At the SevenNet-l3i5+D3(BJ) (machine-learned potential) level, orthorhombic ordered Ba0.5Sr0.5HfO3 [No. 38] (remark: doubtful) shows a volume per atom of 14.3 Å³ per atom. According to PET-OMat-S (machine-learned potential), SnZnO2 [P3m1] (at 10 GPa) has a volume per atom of 13.9 Å³ per atom. In experiments on unstrained Sn (Fd-3m), the volume is 34.19 Å³/atom (diffraction). At the PET-OMat-S (machine-learned potential) level, diamond cubic elemental tin (biaxial ε∥ = -0.75%, (001) plane) shows a volume per atom of 36.6 Å³ per atom. At the PBE+D3(BJ) level, orthorhombic AlB4N5 [No. 42] shows a volume per atom of 10.0 Å³ per atom. According to DFT (PBEsol), orthorhombic KYSn2O6 [No. 38] has a volume per atom of 13.2 Å³ per atom. At the DFT (PBE) level, rhombohedral ordered In0.5Al0.5Te [No. 166] shows a volume per atom of 29.2 Å³ per atom. According to DFT (PBEsol), monoclinic TaMo5N6 [No. 12] (at p = 4 GPa) has a volume per atom of 9.8 Å³ per atom. According to PET-OMat-S (machine-learned potential), cubic ordered Al0.75Ga0.25P [No. 215] (biaxial ε∥ = -0.8%, (111) plane) has a volume per atom of 20.6 Å³ per atom. At the PET-OMat-S (machine-learned potential) level, cubic MnRhNiSn [No. 216] shows a volume per atom of 14.8 Å³ per atom. At the DFT (PBE) level, orthorhombic K2PdO2 [No. 71] shows a volume per atom of 17.9 Å³ per atom. At the DFT (PBEsol) level, rhombohedral ordered CdSe0.5Te0.5 [No. 160] (biaxial ε∥ = +1%, (0001) plane) shows a volume per atom of 31.5 Å³ per atom. At the DFT (PBEsol) level, Nb4Te3 [R-3m] shows a volume per atom of 20.5 Å³ per atom. At the DFT (PBEsol) level, In5GaAl2N8 [Cm] (-2.4% biaxial strain in the (001) plane) shows a volume per atom of 13.2 Å³ per atom. According to rev-vdW-DF2, hexagonal ordered W0.75Mo0.25Te2 [No. 187] has a volume per atom of 25.6 Å³ per atom. As measured, CoSi2 (Fm-3m) has a volume of 12.87 Å³/atom (diffraction). According to PET-MAD-S 1.6 (machine-learned potential), CaF2-type cobalt disilicide has a volume per atom of 12.5 Å³ per atom. At the MACE-MPA-0+D3(BJ) (machine-learned potential) level, orthorhombic AlB3N4 [No. 44] (at p = 6 GPa) shows a volume per atom of 8.7 Å³ per atom. At the r2SCAN+rVV10 level, InGaSe2 [P63mc] shows a volume per atom of 27.0 Å³ per atom. According to rev-vdW-DF2, trigonal Sn2Si4C5Ge [No. 156] (biaxial ε∥ = +1%, (0001) plane) has a volume per atom of 14.2 Å³ per atom. In the lab, Co (Fm-3m) shows a volume of 11.13 Å³/atom (291 K, diffraction). At the DFT (PBE) level, cubic cobalt metal [No. 225] shows a volume per atom of 10.9 Å³ per atom. At the PET-OMat-S (machine-learned potential) level, orthorhombic Ru2Rh [No. 63] (uniaxially strained by -1.6% along [100]) shows a volume per atom of 13.7 Å³ per atom. According to revPBE, tetragonal PtPd [No. 141] has a volume per atom of 15.6 Å³ per atom. According to MACE-MPA-0 (machine-learned potential), trigonal AgInBr2 [No. 164] (biaxial ε∥ = +3%, (0001) plane) has a volume per atom of 31.4 Å³ per atom. At the PBE+D3(BJ) level, In2Ga2SSe3 [P3m1] shows a volume per atom of 26.2 Å³ per atom. At the rev-vdW-DF2 level, tetragonal indium(II) selenide [No. 140] (uniaxially strained by -3% along [001]) shows a volume per atom of 27.9 Å³ per atom. When K3Bi (P63/mmc) at ambient pressure is measured, the volume is 45.17 Å³/atom (diffraction). According to DFT-LDA, cubic tripotassium bismuthide [No. 225] (at p = 2 GPa) has a volume per atom of 32.7 Å³ per atom. At the DFT-LDA level, orthorhombic VNbS4 [No. 65] (at p = 2 GPa) shows a volume per atom of 17.7 Å³ per atom. At the CHGNet 0.3.0 (machine-learned potential) level, orthorhombic ordered Hf0.25Zr0.5Ti0.25O2 [No. 25] shows a volume per atom of 11.2 Å³ per atom. According to MACE-MPA-0 (machine-learned potential), trigonal indium(III) arsenate [No. 152] has a volume per atom of 17.3 Å³ per atom. Experimentally, Ni (Fm-3m) has a volume of 10.94 Å³/atom (293 K, diffraction). According to DFT (r2SCAN), nickel has a volume per atom of 10.5 Å³ per atom. As measured, TiRh (P4/mmm) has a volume of 14.60 Å³/atom (diffraction). According to DFT (PBE), B2 TiRh [No. 221] has a volume per atom of 15.0 Å³ per atom. According to DFT (PBE), AlGa3Sb4 [P-43m] has a volume per atom of 30.0 Å³ per atom. In the lab, unstrained Fe (Im-3m) shows a volume of 11.64 Å³/atom (10 K, diffraction). At the EAM (force field) level, bcc elemental iron [No. 229] (uniaxially strained by -1.2% along [001]) shows a volume per atom of 11.7 Å³ per atom.